DFT results

We ran DFT-r2SCAN on Ga3AsSb2 (P3m1, #156) and found that its formation energy is -0.27 eV atom⁻¹.
When a 2D sheet of SnS2 (2L, θ = 180°, S aligned over a deeper S atom) is calculated with PBE+D3(BJ), the ionisation energy is 6.72 eV.
When Na2BiSbS3Te (Cm, #8) (2/2 SL) is calculated with DFT-PBE, the formation energy is -0.63 eV atom⁻¹.
We ran DFT (LDA) on ZrCl4 (P2/c, #13) (remark: doubtful) and found that its orientationally averaged effective hole mass (harmonic average) is 1.399 m₀.
When CdHgZn2Se2Te2 (Pmm2) (1 + 1 superlattice) is calculated with RPBE (remark: doubtful: it includes the strain energy of another functional's geometry), the formation energy is -0.37 eV atom⁻¹.
When a 2D sheet of GeSb2Te4 (bilayer, 180° twist, Te on top of Sb) is calculated with DFT-PBE (remark: doubtful), the EA is 4.17 eV.
We ran DFT-PBEsol on GaAlAs2 (Cm) and found that its calculated band gap is 1.12 eV.
When MnFeCo4Ni2 (P3m1, #156) (1/1 SL) is calculated with MEAM (force field), the mean atomic volume is 11.3 A^3/atom.
When InAl2N2Sb (Imm2) is calculated with revTPSS, the mean density of states in a window of roughly ±0.4 eV centred on EF is 0.173 states/eV per atom.
We ran DFT-PBE on Mo6IrPt (P-4m2, #115) (2/2 SL) and found that its mass per unit volume is 12.79 g/cm3, its average nearest-neighbour interatomic distance is 2.563 Å, its unit-cell parameter a is 4.994 Å, its lattice constant c is 10.03 Å, its avg. distance from Pt to its 12 NNs is 2.801 Å and its avg. distance from Ir to its 12 NNs is 2.790 Å.
We ran DFT-r2SCAN on Cs2Cd2Br3Cl3 (R-3m, #166) (1/1 SL) and found that its average electron effective mass is 0.22 m₀.
When GaAlP2 (P-4m2) is calculated with DFT-PBEsol (remark: doubtful), the average electron effective mass is 0.41 m₀.
When ZnHgSTe (P3m1, #156) is calculated with Stillinger-Weber (force field), the G_VRH is 23.80 GPa, the VRH Young's modulus is 63.61 GPa, the stiffness matrix element C11 is 98.55 GPa, the stiffness matrix element C12 is 50.93 GPa, the stiffness matrix element C13 is 45.22 GPa and the stiffness matrix element C33 is 102.1 GPa.
We ran PET-OMat-S (machine-learned potential) on TiNiCo2Si2 (P21/c, #14) (2/2 SL) and found that its compression modulus is 183 GPa.
We ran DFT-PBEsol on Ag2Cu2NiPdSn2 (Pm, #6) (1/1 SL) and found that its mean density of states in a window of roughly ±0.4 eV centred on EF is 0.394 states/eV per atom.
When TaTiNb2C2 (P3m1, #156) (2/2 SL) is calculated with vdW-DF-cx (remark: doubtful: it includes the strain energy of another functional's geometry), the formation energy is -0.63 eV atom⁻¹.
When GaAs is calculated with DFT-r2SCAN, the mean atomic volume is 22.7 A^3/atom. As measured, it has a volume of 22.59 Å³/atom (diffraction).
When a 2D sheet of WSSe is calculated with LDA (VWN), the calculated direct gap Eg,dir is 1.798 eV.
When a 2D sheet of BiSbSe2Te (bilayer, 180° twist, Se on top of Sb) is calculated with PBE0@PBE, the calculated direct gap Eg,dir is 1.540 eV.
We ran DFT-PBEsol on MnAlSi (P4/nmm, #129) and found that its mean density of states in a window of roughly ±0.4 eV centred on EF is 0.541 states/eV per atom, its spin polarization near the Fermi level is -43.67 % and its largest on-site spin moment is 1.594 Bohr magnetons.
When TaWN (R-3m, #166) (4/4 SL) is calculated with DFT-PBEsol, the mean density of states in a window of roughly ±0.4 eV centred on EF is 0.522 states/eV per atom.
When face-centered cubic Co is calculated with DFT-PBE, the mean density of states in a window of roughly ±0.4 eV centred on EF is 1.141 states/eV per atom, the spin polarization near the Fermi level is -69.38 %, the largest on-site spin moment is 1.680 Bohr magnetons, the unscreened plasma energy averaged over polarisation directions is 7.444 eV and the direction-averaged ρλ is 4.577 10⁻¹⁶ Ω m². In experiments on Co (P63/mmc), the plasma energy is 3.97 eV (Drude fit by eye to infrared optical constants) and the product of resistivity and mean free path is 12.2 10⁻¹⁶ Ω m² (film, by Fuchs' model, Fuchs-Sondheimer fit of resistivity against thickness). In experiments on Co (cubic close-packed (fcc), nanocrystalline, Fm-3m), the ordered moment is 1.8 μB (film, 21.6 nm, for Co, 300 K, SQUID magnetometry).
When CuAu-ordered Ga2SbAs (P-4m2) (1 + 1 superlattice) is calculated with DFT-PBEsol (remark: doubtful: the k-mesh, or the interpolation on it, may be too coarse), the elastic Debye temperature θD is 271.8 K.
When AuAgIn2 (Pmma, #51) is calculated with DFT-PBE, the calculated band gap is 0.00 eV.